DFT results

Calculations on YAl3O6 in C2/m (-1.2% biaxial strain in the (001) plane) with r²SCAN yield a conduction-band effective mass of 0.41 m_e.

With PBE, we obtain for SiSn in F-43m a ΔE (vs. P-3m1 phase) of -102.6 meV atom⁻¹.

With PBEsol, we obtain for TlAlF4 in P4/mmm, #123 (+1.5% [001] uniaxial strain) a ΔE vs. the undeformed cell of 0.413 meV atom⁻¹ and an applied uniaxial stress (σ > 0 for tension) of 1.133 GPa.

With r²SCAN, we obtain for Pb5STe4 in I4/mmm (+1% biaxial strain in the (001) plane) a theoretical smallest valence-to-conduction band gap at the same k-point of 0.634 eV.

Calculations on BiSbO4 in Cmmm (+2.4% uniaxial strain along [001]) with PBE+D3 yield a mean atomic volume of 15.0 Å^3/atom. In experiments on unstrained BiSbO4 (C2/c), the volume is 12.86 Å³/atom (293 K, diffraction).

With r2SCAN+D3(BJ), we obtain for β-Sn3N4 in P63/m (+3% biaxial strain in the (0001) plane) a mean atomic volume of 17.2 Å^3/atom.

With r²SCAN, we obtain for ordered In0.375Ga0.25Al0.375P in Cm, #8 (-0.75% biaxial strain parallel to (001)) a hole conductivity effective mass (directional harmonic mean) of 0.286 m_e, a ΔE vs. the undeformed cell of 1.388 meV atom⁻¹ and an average in-plane normal stress (+ tensile, − compressive) of -1.296 GPa.

With PBE, we obtain for a sheet of GaTe a lowest q = 0 optical phonon frequency ν_opt (minus sign if imaginary) of 43.28 cm⁻¹.

Calculations on LiIrGa2 in Fm-3m with PBEsol yield a DOS within ~0.2 eV of E_F of 0.387 states/eV per atom, an average band velocity magnitude at E_F of 8.169 10⁵ m/s, a shear modulus (VRH average) of 44.54 GPa, a Hill-averaged Young's modulus of 120.9 GPa, a c11 of 161.6 GPa and a c12 of 131.5 GPa.

With TPSS, we obtain for BaSrZr2O6 in Fm-3m a conduction-band effective mass of 0.50 m_e.

With PBEsol, we obtain for a two-dimensional crystal of V2FeO6 an average nearest-neighbor distance ⟨d_NN⟩ of 1.914 angstrom, a thickness d from the bottommost to the topmost atom of 1.945 angstrom, a cell parameter a of 4.997 angstrom and an avg. NN distance at the V site (6 neighbors) of 1.906 angstrom.

With PBEsol, we obtain for ordered Sn0.5Si0.5O2 in P2_12_12, #18 a static dielectric constant ε_0 of 15.0.